Computed values

- tetragonal PdAu3 in I4/mmm, tetragonal, (100)-oriented surface, thickness t = 8.1 Å: r²SCAN density of states N(E) averaged over approximately EF ± 0.2 eV 0.314 states/eV per atom
- trigonal MoSi3C4 in P3m1, trigonal: PBEsol cell parameter a 3.089 Å, unit cell dimension c 10.60 Å, mass density 4.328 g/cm3, mean NN distance 1.903 Å, shortest interatomic contact 1.882 Å
- cubic YBi3Se4 in Pm-3m, cubic: PBEsol ΔHf -0.5 eV per atom
- LaSi2TaO8 in I-4m2, (100) surface, 6.9 Å film: PBEsol EA 4.1 eV
- rhombohedral calcium nitride bromide in R-3m, rhombohedral, (11-20)-oriented surface, thickness t = 5.5 Å: PBE+D4 EA 2.3 eV
- Ag3AsO4 in P-43n, Si substituting for As, 1 in 4: PBE cell parameter a 6.178 Å, mean distance between the dopant and its 4 nearest neighbours 1.665 Å, change in average atomic volume -2.566 %
- monoclinic ordered Ta1.5Nb0.5TiC3 in Pm, monoclinic, neutral N interstitial, vs. pure elements, 24 atoms/cell: PBE defect formation enthalpy ΔHf 3.9 eV
- monoclinic ordered W0.5Mo0.5S2 in C2/m, monoclinic, freestanding sheet, layer count 1: PBE ionization energy 5.8 eV
- cubic SiC7 in P-43m, cubic: PET-OMat-S (machine-learned potential) mean atomic volume 7 A^3/atom
- rhombohedral Ba4SrAl9 in R3m, rhombohedral: PBE ΔHf -0.2 eV per atom
- hexagonal Re3N in P-6m2, hexagonal, (11-20)-oriented surface, thickness t = 7.0 Å: LDA density of states N(E) averaged over approximately EF ± 0.2 eV 0.794 states/eV per atom
- pyrite-type copper diselenide: LDA (remark: doubtful: it includes the strain energy of another functional's geometry) ΔHf -0.1 eV per atom; vs observed: CuSe2 (Pnnm): formation enthalpy = -39.31 kJ/mol (powder, 298.15 K, EMF)
- wurtzite boron nitride: PBE+D4 calculated widest DOS gap near the Fermi level EF 5.205 eV, calculated electronic gap between occupied and empty levels 5.205 eV; vs observed: BN (hexagonal, P63/mmc): band gap = 6.0 eV
- ZnO in F-43m: LDA calculated widest DOS gap near the Fermi level EF 0.669 eV, calculated electronic gap between occupied and empty levels 0.669 eV; vs observed: band gap = 3.27 eV (zinc blende)
- titanium(IV) carbide, (001)-cut slab, thickness: approx. 11 Å: vdW-DF2 vacuum work function 4.7 eV
- orthorhombic Mg14HfSn in Amm2, orthorhombic, neutral O interstitial, vs. pure elements, 32 atoms/cell: LDA (remark: doubtful: it includes the strain energy of another functional's geometry) defect formation enthalpy ΔHf -5.1 eV
- cubic ordered Al0.25Ga0.75As in Pm-3m, cubic: PET-OMAD-S (machine-learned potential) GH 25.24 GPa, VRH Young's modulus 68.14 GPa, formation energy referenced to the Fm-3m phases of AlAs and GaAs 1.624 meV atom⁻¹
- Si3Ge3N8 in Pm, neutral N vacancy (site 5 of 8), 28-atom cell: PBEsol average nearest-neighbor outward relaxation at the defect site -0.104 Å, largest atomic shift in the host crystal 0.115 Å
- GeSi11 in P1, Ga substituting for Si (site 4 of 6), 1 in 33: AM05 (remark: doubtful: it includes the strain energy of another functional's geometry) substitution energy E_sub 0.6 eV
- rhombohedral zinc silicon nitride in R-3m, rhombohedral, (11-20)-oriented surface, thickness t = 8.5 Å: PBE ionization energy 5.3 eV
- zinc-blende InSb in F-43m, (110) surface, 11.5 Å film: PBEsol calculated smallest valence-to-conduction band gap at the same k-point 0.623 eV; vs observed: bulk InSb (sphalerite, F-43m): band gap = 0.17 eV (300 K, direct)
- CdI2-type platinum(IV) selenide, freestanding sheet, 3 ML: PBE+D3(BJ) mean NN distance 2.520 Å, out-of-plane distance between the outermost atoms 12.42 Å, average interlayer distance d 4.908 Å
- HfTa2ZrNbC5 in Imm2, (010) surface, 9.0 Å film: PBEsol density of states N(E) averaged over approximately EF ± 0.2 eV 0.250 states/eV per atom
- HfZrN2 in P-6m2, (11-20) surface, 9.4 Å film: PBEsol vacuum work function 3.9 eV